DFT results

Q: What does r²SCAN give for delafossite CuTaN2 [R-3m]?
A: The volume is 12.4 Å³/atom.
As measured, it has a volume of 12.38 Å³/atom (293 K, diffraction).

Task: estimate the r2SCAN+rVV10 result for CsSnI₂Cl [Pnma].
Answer: density-of-states mass of the electrons 2.76 mₑ, electron mass in the lightest direction 0.25 mₑ, electron mass in the heaviest direction 15.38 mₑ, electrons' distance to the next band at their edge 0.03 eV, density-of-states mass of the holes 1.99 mₑ and hole mass in the lightest direction 0.49 mₑ

Task: estimate the r²SCAN result for Li5ReO6 [P3112].
Answer: density-of-states mass of the electrons 4.92 mₑ, electron mass in the lightest direction 1.92 mₑ, electron mass in the heaviest direction 14.2 mₑ, electrons' distance to the next band at their edge 0.15 eV, density-of-states mass of the holes 8.26 mₑ and hole mass in the lightest direction 4.25 mₑ

Q: What does HSE06 give for iodine(V) oxide [Pbcn]?
A: The calculated least direct gap is 3.89 eV and the calculated band gap with spin-orbit coupling is 3.73 eV.

Task: estimate the r2SCAN+D4 result for RhTeCl [C2/m].
Answer: energy of formation -0.70 eV/atom

Q: What does r²SCAN give for YZrNi2H6 [Amm2]?
A: The volume is 8.5 Å³/atom.

Task: estimate the r²SCAN result for LiRhPdSn [F4̄3m].
Answer: density 9.29 g/cm³, cohesive energy 4.20 eV/atom and states at Fermi level 0.483 per eV per atom

Task: estimate the r²SCAN result for CaIrSb [Pnma].
Answer: width of the hyperbolic range of photon energy 0.00 eV, chroma C* 10, lightness L* 70, redness a* 9, yellowness b* 5 and least plasma energy over polarisations 3.04 eV

Task: estimate the r²SCAN result for SrSi(PO₄)₂ [P3̄] (temperature: 300).
Answer: lattice thermal conductivity in its best direction at 300 K by the Boltzmann equation in r2SCAN 5.97 W/(m K), lattice thermal conductivity in r2SCAN at 300 K in the worst direction 1.94 W/(m K), ratio of the lattice thermal conductivity in r2SCAN at 300 K in the best direction to that in the worst 3.1, mean lattice thermal conductivity with one isotope of each element at 300 K by the Boltzmann equation in r2SCAN 4.65 W/(m K), mean width of the phonons, as a share of their frequency, at 300 K by the Boltzmann equation in r2SCAN 2.5 % and free path beyond which half of the heat is carried at 300 K by the Boltzmann equation in r2SCAN 4.1 nm

Q: What does r2SCAN+rVV10 give for vacancy-ordered double perovskite Cs2TeBr6 [Fm-3m]?
A: The change of the mean refractive index with pressure is 77.30 10⁻³ per GPa, the largest stress-optic coefficient is 37.2 per TPa, the largest acousto-optic figure of merit for longitudinal sound is 153.49 10⁻¹⁵ s³/kg and the largest Brillouin figure n⁷p²/ρv is 973.6 10⁻⁹ m² s/kg.

Task: estimate the r²SCAN result for ScRhPtZn [F-43m].
Answer: phonon-limited resistivity at 300 K 14.1 μΩ cm

Task: estimate the r²SCAN result for Cs3PO4 [Imm2].
Answer: density 4.58 g/cm³ and cohesive energy 4.42 eV/atom

Task: estimate the r²SCAN result for Sr₃Cu₃ZnH [R3m].
Answer: density 4.54 g/cm³, cohesive energy 2.76 eV/atom and states at Fermi level 0.47 per eV per atom

Q: What does r²SCAN give for BaIrIn4 [Pmma]?
A: The share of sunlight that a flat surface absorbs is 43 %, the plasmonic quality −ε1/ε2 at 250 nm is 0.52, the reflectance at 250 nm is 51 %, the transmittance of daylight through a film 10 nm thick is 20 % and the contrast of the reflectance between polarisations at 250 nm is 3 points.

Q: What does PBEsol give for Ba₂Nb₂O₇ [Ima2]?
A: The net moment is 0.00 μB/atom.

Q: What does r2SCAN+U give for LiNi₂FeO₆ [R3]?
A: The density is 5.08 g/cm³ and the energy above competing phases is 92 meV/atom.